r²SCAN predicts that ScNbO4 (F-43m) (on the lattice of AlNbO4) has a lowest zone-center optical phonon frequency (negative if imaginary) of -265.2 1/cm, a mean electronic dielectric constant ε_∞ of 2.462, a n_avg (long-wavelength limit, mean over directions) of 1.569 and an optical birefringence (extraordinary minus ordinary) of 0.000.
r²SCAN+D3(BJ)-ATM gives B5As2P3 (R3m, No. 160) a CBM effective mass of 0.31 mₑ.
r²SCAN gives In4S2Te3Se (P1, No. 1) (+2% biaxial strain in the (010) plane, other dimensions held) a calculated energy band gap of 1.4 eV.
r²SCAN predicts that TiCu2Sn (P4/mmm, No. 123) has a basal-plane resistivity scaling figure of merit (ρ_0λ) of 12.40 10⁻¹⁶ Ω m² and a ρλ figure of merit for c-axis transport of 8.873 10⁻¹⁶ Ω m².
PBEsol+U predicts that Ca3VO4 (Cmmm) (remark: not the ground state) has a magnetic moment per atom of 0.4 μB per atom.
PBEsol gives HgZnSSe (R3m, No. 160) (-1.5% biaxial strain in the (0001) plane, other dimensions held) an E_strain of 4.535 meV atom⁻¹ and a mean in-plane stress (negative in compression) of -2.098 GPa.
SG4 predicts that Ta3W2Co (P4/mmm, No. 123) (on the lattice of Ta3W2Mo) has a density of electronic states g(E) within roughly 0.2 eV on either side of the Fermi level of 0.861 states/eV per atom.
HISS+SOC predicts that Ba2HfS4 (I4/mmm, No. 139) (-0.75% biaxial strain in the (001) plane) has a calculated minimum direct band gap of 2.123 eV.
r²SCAN+SOC gives HfPd (P4/nmm, No. 129) a heat of formation of -0.6 eV per atom. Experimentally, HfPd (Cmcm) has a formation enthalpy of -134.8 kJ/mol (high-temperature mixing calorimetry at 1400 K).
BEEF-vdW predicts that TiCuAl (Imma, No. 74) has a magnetic moment per atom of 0.4 μB per atom.
PBEsol gives K6OTe2 (Fm-3m, No. 225) an atomic volume of 33 Å3/atom.
MACE-MPA-0+D3(BJ) (machine-learned potential) predicts that SiGeS4 (I41/a, No. 88) has an atomic volume of 21 Å3/atom.
r²SCAN predicts that Rb3AlGa2O6 (C2/m, No. 12) has a heat of formation of -2.0 eV per atom.
r²SCAN+D4 predicts that Ag2AlGaS3Te (P1) (remark: doubtful: it includes the strain energy of another functional's geometry) has an excess enthalpy over a mechanical mixture of C2 Ag2Al2S3Te and C2 Ag2Ga2S3Te of 0.888 meV atom⁻¹.
r²SCAN+D4 gives CaMg2Se3 (Immm) an atomic volume of 22 Å3/atom.
Vashishta (force field) predicts that zinc-blende InP (F-43m) (+2% biaxial strain in the (110) plane) has an E_strain of 7.725 meV atom⁻¹ and a mean in-plane stress (negative in compression) of 2.411 GPa.
PBEsol gives Zr4Nb4Sn3Ge (Amm2) an atomic volume of 20 Å3/atom.
DD-r²SCANH predicts that CsLiHgS2 (I-4m2, No. 119) (on the lattice of CsLiHgSe2) has a calculated energy band gap of 2.5 eV.
DD-PBE0 predicts that YCuOSe (P4/nmm, No. 129) has a calculated minimum direct band gap of 2.318 eV. In the lab, YCuOSe (P4/nmm) shows an optical gap of 2.58 eV (polycrystal, bulk sample).
PBEsol predicts that YZr2Rh3 (P4/mmm) has an atomic volume of 18 Å3/atom.
PET-OMat-S (machine-learned potential) predicts that Sr2ZnCd3Sn2Si2 (C2, No. 5) has a lowest zone-center optical phonon frequency (negative if imaginary) of -46.60 1/cm.
PBEsol gives Sc3Rh2Pt (P4/mmm, No. 123) an electron-phonon resistivity at 300 K of 9 μΩ-cm.
MACE-MPA-0 (machine-learned potential) gives Na2CdSTe (P3m1, No. 156) a bulk modulus B_0 of 24 GPa.
PBEsol+D3 predicts that stishovite (silicon dioxide) (-1% uniaxial strain along [100]) has a calculated energy band gap of 5.6 eV. When unstrained SiO2 (P42/mnm) is measured, the optical gap is 8.75 eV (single crystal, 290 K, optical absorption threshold).